Ni3PdC in Pm-3m by N12 -> volume 10.5 Å³ per atom
IrZrLiSi in F-43m by DFT-PBEsol -> elastic constant C44 104.3 GPa, Poisson's ratio (Hill average) 0.297, longitudinal speed of sound in a polycrystal 5.538 km/s, transverse speed of sound in a polycrystal 2.978 km/s, elastic Debye temperature 405.4 K
Ga2AlNi3Fe3Ta3 in Imm2 by SevenNet-0 (machine-learned potential) -> highest zone-centre vibration of the computed cell 299.3 cm⁻¹, energy of mixing from TaFeNiAl and TaFeNiGa in the F-43m structure -3.555 meV/atom
Si3GeO8 in Pmmm by DFT-r2SCAN -> volume 8.2 Å³ per atom
Ag9Li in P4/mmm, on the lattice of Ag9Cu by PET-OMat-S (machine-learned potential) (remark: without LO-TO splitting) -> highest zone-center phonon frequency 345 cm⁻¹
Cs2Na3LiAsP in Pm by PET-OMat-S (machine-learned potential) -> formation energy -0.36 eV per atom
PtNi4 in I4/m, -3% uniaxial strain along [110] by DFT-PBEsol (remark: without LO-TO splitting) -> highest zone-center phonon frequency 278 cm⁻¹
SnSi3O8 in Pmmm by r²SCAN+rVV10 -> hole mass (harmonic mean over directions) 1.378 m_e
Ta2Ca3O8 in C2/m by DFT-PBEsol (remark: doubtful: two programs disagree under PBEsol) -> volume 14.4 Å³ per atom
RhTi2 in I4/mmm, -1.2% biaxial strain in the (001) plane by DFT-r2SCAN -> mean Fermi velocity 4.557 10⁵ m/s, energy relative to the unstrained cell 4.237 meV/atom, mean in-plane stress, positive in tension -3.694 GPa
2H graphite (C) by vdW-DF3-opt1 -> volume 8.6 Å³ per atom [experimental value: volume 8.82 Å³/atom (diffraction)]
PtWNb6 in I4/mmm by r²SCAN-L -> calculated band gap 0.00 eV
K3Rb3OSe2 in Fmm2 by DFT (LDA) -> volume 28.3 Å³ per atom
Al4Sr in I4/mmm by PET-OMAD-S (machine-learned potential) -> elastic constant C44 4.79 GPa, Poisson's ratio (Hill average) 0.382, longitudinal speed of sound in a polycrystal 4.807 km/s, transverse speed of sound in a polycrystal 2.100 km/s, elastic Debye temperature 252.9 K
InBaSr2 in P4mm by DFT (LDA) -> density of states within about 0.2 eV of the Fermi level 0.941 states/eV per atom, mean Fermi velocity 2.684 10⁵ m/s
MgBaAsBr in P4/nmm, +2% biaxial strain in the (110) plane by DFT-PBEsol -> energy relative to the unstrained cell 4.853 meV/atom, mean in-plane stress, positive in tension 1.325 GPa
BP in P-6m2, -3% uniaxial strain along [1-100], other dimensions held by GFN1-xTB (tight binding) -> lowest optical phonon at the zone centre (negative if imaginary) -290.9 cm⁻¹
ZrBa2GeO6 in Fm-3m by PBE0-1/3 -> calculated band gap 7.17 eV
LaRb2CsI6 in R3 by DFT-HSE06 -> lattice constant a 9.144 Å, lattice constant c 23.86 Å, density 3.472 g/cm³, mean distance to the nearest neighbour 3.348 Å, mean distance from Rb to its 6 nearest neighbours 3.743 Å
WPtCu in P4/nmm, +1% biaxial strain in the (110) plane by r²SCAN+D3(BJ)+SOC -> volume 14.1 Å³ per atom
TaTiMo3 in I4mm by AM05 -> calculated band gap 0.00 eV
PdFe4Zr in F-43m by DFT-PBEsol -> volume 13.0 Å³ per atom
Al2CaSb2 in R-3m by optB88-vdW -> calculated band gap 0.00 eV
PtB3 in P-6m2 by DFT-PBEsol -> resistivity times mean free path, ρλ (in the basal plane) 12.76 10⁻¹⁶ Ω m², resistivity times mean free path, ρλ (along c) 5.706 10⁻¹⁶ Ω m²